DFT results

| compound | symmetry | system | theory | remark | theoretical minimum vertical band gap [eV] | measured |
|---|---|---|---|---|---|---|
| tetragonal yttrium oxytelluride | I4/mmm | +1% biaxial strain parallel to (001) | HSE06@PBE | - | 3.060 | - |
| trigonal magnesium antimonide | - | - | LDA (VWN) | doubtful: the gap is so narrow that the bands may be crossed or inverted | 1.007 | - |
| cubic GeTe | Fm-3m | - | DFT (PBE) | - | 0.343 | - |
| cubic Ba2BiTaO6 | Fm-3m | - | DFT (PBEsol) | - | 2.528 | Ba2BiTaO6 (R-3): band gap 3.2 eV (film, 40 nm, optical absorption) |
| monoclinic ordered WS$_{1.25}$Te$_{0.75}$ | Pm | - | HSE06@PBE | - | 1.561 | - |
| tetragonal La1 Li1 O1 S1 | P4/nmm | - | DFT (PBEsol) | - | 3.072 | - |
| luzonite Ga$_{0.75}$Al$_{0.25}$As | - | +2.4% biaxial strain parallel to (001) | HSE06+D3(BJ)-ATM | - | 1.263 | Ga0.75Al0.25As (alloy, F-43m): band gap 1.81 eV (film, 300 K, direct, reflectivity) |
| Mg4HfSnSi2N8 | P1 | - | DFT (PBE) | - | 2.700 | - |
| rhombohedral ordered YIn$_{0.5}$Ga$_{0.5}$N$_{2}$ | R3m | - | hybrid DFT (HSE06) | - | 2.269 | - |
| CdI2-type hafnium disulfide | - | +1% biaxial strain parallel to (0001) | GW (G0W0 from PBE) | - | 2.855 | - |
| In4Al3P3As4 | R3m | -0.5% biaxial strain in the (0001) plane | DFT (PBEsol) | - | 0.438 | - |
| ZnV2O6 | C2 | at 20 GPa | HSE06+D3(BJ) | - | 3.521 | ZnV2O6 (C2/m) at ambient pressure: smallest direct gap 2.6 eV (powder, diffuse reflectance) |